ilmenite-type zinc metagermanate (R-3) / HSE06 / theoretical smallest direct gap: 4.553 eV
AlB4N4P (R3m), +1.2% shear deformation between [11-20] and [1-100] / HISS (remark: doubtful) / theoretical smallest direct gap: 2.937 eV
diamond (carbon), +2.4% biaxial (110) strain at constant perpendicular cell length / LDA / theoretical smallest direct gap: 5.022 eV; vs experiment: unstrained C (diamond, Fd-3m): smallest direct gap = 7.4 eV (single crystal, 300 K, type IIa, optical)
HgZnSe2 (Cm), at 1 gigapascals / HSE06 / theoretical smallest direct gap: 0.966 eV
SrBi2O4 (C2/m), on the lattice of CaBi2O4 / HSE06 / theoretical smallest direct gap: 3.086 eV
Ag8SF6 (R-3), +1.5% isotropic strain within the (10-10) plane / r2SCANh+SOC / theoretical smallest direct gap: 1.113 eV / energy relative to the unstrained cell: 0.718 meV/atom / mean in-plane stress, positive in tension: 0.460 GPa
FeSi-type ruthenium monosilicide (P2_13), under uniaxial strain of -0.5% in the [110] direction / HSE06 / theoretical smallest direct gap: 0.872 eV / energy relative to the unstrained cell: 0.347 meV/atom / uniaxial stress, positive in tension: -1.738 GPa; vs experiment: unstrained RuSi (P213): band gap = 0.26 eV (electrical transport)
NaMg2AlS4 (I-42m) / HSE12s / theoretical smallest direct gap: 4.609 eV
Al3PAs2 (P3m1) / evGW0@PBEsol / theoretical smallest direct gap: 2.682 eV
Ca5TeSe4 (Immm) / HSE06 / theoretical smallest direct gap: 2.783 eV
ScGaN2 (P-3m1) / GW (G0W0@HSE06) / theoretical smallest direct gap: 2.216 eV
Ca2PbCl6 (C2/m) / DD-r2SCANH / theoretical smallest direct gap: 6.161 eV